Computed values

crystal; symmetry; system; observed; functional; remark; result
Ni7GaP2; I4/mmm, tetragonal; (100) surface plane, 7.2-Å-thick slab; -; HSE06; -; E_vac − EF 4.68 eV
zinc molybdate; C2/m, monoclinic; -; ZnMoO4 (P-1): formation enthalpy = -1139.7 kJ/mol; BEEF-vdW; doubtful: it includes the strain energy of another functional's geometry; heat of formation -1.86 eV/atom
Zn3S2Se; P21; -; -; DD-r²SCANH; -; "theoretical max. energy gap near EF 3.471 eV; theoretical occupied-unoccupied gap 3.471 eV"
ordered MoSe0.5Te1.5; P2/m, monoclinic; two-dimensional (2D) nanosheet, 1 monolayer; -; HSE12; -; theoretical bandgap energy 1.74 eV
Hg2ZnTe3; I-4m2, tetragonal; (100) surface plane, 4.5-Å-thick slab; -; r2SCAN; -; electron affinity (EA) 3.56 eV
anti-Th3P4-type Gd4Sb3; -; -; -; HSE06; -; "DOS within ~0.4 eV of EF 0.286 states/eV per atom; spin polarisation near the Fermi level 64.73 %; maximum local spin moment 7.461 μB"
MnCu2Zn6; C2/m, monoclinic; -; -; HSE06; not the ground state; total magnetic moment per atom 0.46 μ_B/atom
RhPt3; Fmmm, orthorhombic; -; RhPt3 (alloy, Fm-3m): Young's modulus = 201.3 GPa (compiled from Darling); MACE-MPA-0 (machine-learned potential); -; "Voigt–Reuss–Hill shear modulus 74.18 GPa; Young's modulus (Voigt–Reuss–Hill average) 202.3 GPa; elastic stiffness coefficient c11 316.1 GPa; elastic stiffness coefficient c12 212.7 GPa; elastic stiffness coefficient c13 213.4 GPa; elastic stiffness coefficient c33 314.4 GPa"
LuFe4Ge2; P42/mnm, tetragonal; (100) surface plane, 10.5-Å-thick slab; -; HSE12; -; theoretical bandgap energy 0.00 eV
ordered GaSb0.5As0.5; Cmmm, orthorhombic; -; -; r2SCAN; -; "crystallographic density Dx 5.138 g cm⁻³; mean nearest-neighbour distance 2.513 Å; a-axis lattice constant 9.964 Å; cell length b 10.43 Å; c 4.180 Å; average distance from As to its 4 nearest neighbors 2.482 Å"
RhAl3; P63/mmc; Ga substituting for Al (3-fold site), 1 in 24; -; AM05; doubtful: it includes the strain energy of another functional's geometry; substitution energy 0.27 eV
strontium pyroniobate; C2/m, monoclinic; -; -; SevenNet-0 (machine-learned potential); -; wavenumber of the lowest-lying optical phonon at the Brillouin zone centre (negative if imaginary) 85.01 cm^-1
Ca3Cu2O4Br2; I4/mmm, tetragonal; -; -; r²SCAN+D3(BJ); -; DOS within ~0.4 eV of EF 0.141 states/eV per atom
CoPt3; I4/mmm; -; -; MACE-MPA-0 (machine-learned potential); -; wavenumber of the lowest-lying optical phonon at the Brillouin zone centre (negative if imaginary) 98.41 cm^-1
ordered Ta0.5Nb0.5C; I41/amd, tetragonal; -; -; PBEsol+DMFT; -; "largest long-lived d-shell local moment in the paramagnetic state 0.062 μB; highest instantaneous on-site magnetic moment of the d electrons 1.651 μB; quasiparticle mass renormalization 1.034"
NaAlSe2; C2/m, monoclinic; (001) surface plane, 5.6-Å-thick slab; -; HISS; -; electron affinity (EA) 3.44 eV
Co2Cu5; R-3m, rhombohedral; (11-20) surface plane, 6.2-Å-thick slab; -; LDA; doubtful: it includes the strain energy of another functional's geometry; surface formation energy 2.81 J m⁻²
TiPt2Al4; R-3m, rhombohedral; (0001) surface plane, 13.8-Å-thick slab; -; HSE06; doubtful: it includes the strain energy of another functional's geometry; surface formation energy 1.55 J m⁻²
CdHg4Se3Te2; Imm2, orthorhombic; (100) surface plane, 6.7-Å-thick slab; -; PET-OMat-S (machine-learned potential); -; surface formation energy 0.15 J m⁻²
Ti4C2SSe; P-6m2, hexagonal; -; -; PBEsol; -; incompressibility 186 GPa
SrLa2Ag; P4mm, tetragonal; Ba on the Sr site, substitution level 1/8; -; LDA; doubtful: it includes the strain energy of another functional's geometry; substitution energy 0.12 eV
Ca2Ru2BC; P4mm, tetragonal; -; -; r2SCAN; -; "crystallographic density Dx 4.255 g cm⁻³; mean nearest-neighbour distance 2.398 Å; average distance from B to its 4 nearest neighbors 2.109 Å; average distance from C to its 4 nearest neighbors 2.047 Å"
RuIr3Co; C2/m; -; -; r2SCAN; -; total magnetic moment per atom 0.47 μ_B/atom
Ta5NbMo6; Immm, orthorhombic; -; -; PBEsol; -; DOS within ~0.4 eV of EF 0.722 states/eV per atom